Calculated properties

Compound	Symmetry	System	Method	Remark	Result	observed
(010) PtPdTe$_2$Se$_2$ surface	Pc	19.6 Å film	HSE06	-	E$_{vac}$ − E$_F$ 4.62 eV	-
Ag2ZnSiTe4	I-42m	-	DD-r2SCANH	-	calculated maximum bandgap in the neighbourhood of the Fermi energy 0.989 eV; calculated E$_{LUMO}$ − E$_{HOMO}$ 0.989 eV	-
BeV$_2$O$_6$	C2	neutral interstitial beryllium, 36-atom cell, from the pure elements	HSE06	-	formation energy -4.04 eV	-
(010) ZrTi$_4$Ir surface	C2/m	9.0 Å film	r2SCAN+SOC	-	N(E) within ~0.2 eV of E$_F$ 1.162 states/eV per atom	-
MgPt$_8$	I4/mmm	-	r²SCAN	-	mean atomic volume 15.2 Å3/atom	-
(001) FeAs$_4$ surface	C2/m	9.3 Å film	r²SCAN	-	E$_{vac}$ − E$_F$ 4.99 eV	-
Pd7Ni	Fm-3m	neutral Pd vacancy (next to 2 Ni and 10 Pd), 32-atom cell	r²SCAN	doubtful: the cells may be in different spin or electronic states, so their differences needn't come from the stated change	N(E) within ~0.4 eV of E$_F$ 1.123 states/eV per atom; near-E$_F$ spin polarization -37.72 %; net spin magnetic moment per cell 13.43 μB; maximum site-projected spin moment 1.284 μB	-
Ca$_2$LaRh	Cmcm	-	vdW-DF3-opt1	doubtful: it includes the strain energy of another functional's geometry	E$_f$ -0.38 eV per atom	-
LaPd$_6$In	P4/mmm	-	r²SCAN	-	cell parameter a 4.148 angstrom; c 8.040 angstrom	-
NiAuCu$_2$Zn$_4$	R$\bar{3}$m	-	r2SCAN+rVV10	-	N(E) within ~0.4 eV of E$_F$ 0.275 states/eV per atom	-
(10$\bar{1}$0) Cu$_4$Zn$_3$Al$_2$ surface	P$\bar{3}$m1	3.6 Å film	LDA	-	N(E) within ~0.2 eV of E$_F$ 0.454 states/eV per atom	-
spinel MgSc2Se4	Fd-3m	-	HSE06	-	calculated maximum bandgap in the neighbourhood of the Fermi energy 2.051 eV; calculated E$_{LUMO}$ − E$_{HOMO}$ 2.051 eV	band gap = 2.3 eV (powder, optical absorption)
orthorhombic BeSiN2	Pna21	Bi substituting for Si, 1 in 16	vdW-DF2	-	net spin magnetic moment per cell 0.999 μB; maximum site-projected spin moment 0.170 μB	-
FePt$_2$Zn	P4/mmm	-	PBEsol	-	E$_f$ -0.38 eV per atom	-
(11$\bar{2}$0) ordered Ba$_{0.5}$Ca$_{0.5}$AuAs surface	P$\bar{3}$m1	6.7 Å film	HSEsol+SOC	-	valence band maximum below the vacuum level 3.99 eV	-
Sc6GeTe4S	C2/m	-	r²SCAN	-	mean atomic volume 23.6 Å3/atom	-
LaSc$_3$N$_2$O$_3$	Cm	-	MACE-MPA-0+D3(BJ) (machine-learned potential)	-	transverse sound velocity v$_t$ of the polycrystalline aggregate 3.233 km s⁻¹; elastic-constant Debye temperature T$_D$ 451.4 K	-
Sc2Pd5Al	Pbam	W substituting for Sc, 1 in 8	PET-MAD-S 1.6 (machine-learned potential)	-	ΔE$_{sub}$ 4.08 eV	-
(11$\bar{2}$0) ScInSe$_2$ surface	R$\bar{3}$m	9.6 Å film	TASK	-	conduction band minimum below the vacuum level 3.02 eV	-
ordered FeCo$_2$In$_{0.75}$Ga$_{0.25}$	Pm$\bar{3}$m	-	r²SCAN	-	E$_f$ -0.05 eV per atom	-
(10$\bar{1}$0) Ti$_3$AsSe$_3$ surface	P6$_3$/m	8.5 Å film	PBEsol	-	E$_{vac}$ − E$_F$ 4.38 eV	-
Cd$_3$In$_2$GeO$_8$	Cm	neutral cadmium on the indium site (6-fold site), 28-atom cell	TASK	-	net spin magnetic moment per cell 1 μB; maximum site-projected spin moment 0.161 μB	-
Hf$_2$TiSe$_2$Te$_4$	C2/m	-	r2SCAN+D3(BJ)	-	N(E) within ~0.2 eV of E$_F$ 0.217 states/eV per atom	-
Hf$_2$V$_3$Rh	R$\bar{3}$m	zirconium replacing hafnium, 1 in 8	MVS	doubtful: the average over energy may be far from the value at the Fermi level itself, and can even change the other way	N(E) within ~0.4 eV of E$_F$ 0.751 states/eV per atom	-
(100) GdFe$_2$B$_2$ surface	I4/mmm	3.6 Å film	PBEsol	-	N(E) within ~0.2 eV of E$_F$ 0.688 states/eV per atom; near-E$_F$ spin polarization -31.20 %; maximum site-projected spin moment 6.802 μB	-
Ti$_6$TaSiC$_4$	P$\bar{6}$m2	neutral tantalum-site vacancy, 48-atom cell	PBEsol	-	N(E) within ~0.4 eV of E$_F$ 0.407 states/eV per atom	-
Cd$_2$HgTe$_3$	-	slab cut parallel to the (010) plane, about 14 Å thick ({110} on the underlying cubic axes), with Se for the outermost Te	PBEsol	-	valence band maximum below the vacuum level 5.21 eV	-
(101) Cr$_2$CoB$_2$ surface	P4/mbm	6.5 Å film	r²SCAN	-	E$_{vac}$ − E$_F$ 4.11 eV	-
HZn$_2$BO$_4$	P2$_1$	-	SOGGA	-	calculated maximum bandgap in the neighbourhood of the Fermi energy 3.051 eV; calculated E$_{LUMO}$ − E$_{HOMO}$ 3.051 eV	band gap = 5.33 eV (powder, 295 K, diffuse reflectance)
HfTi$_2$In	P4/mmm	neutral hafnium on the indium site, 32-atom cell, from the pure elements	r²SCAN	-	formation energy 1.09 eV	-
Rb$_2$NaHgF$_6$	I4/m	-	PBEsol	-	incompressibility 37 GPa	-
KTlI$_2$	R$\bar{3}$m	-	HSEsol	-	calculated direct gap E$_g$,dir 3.693 eV	-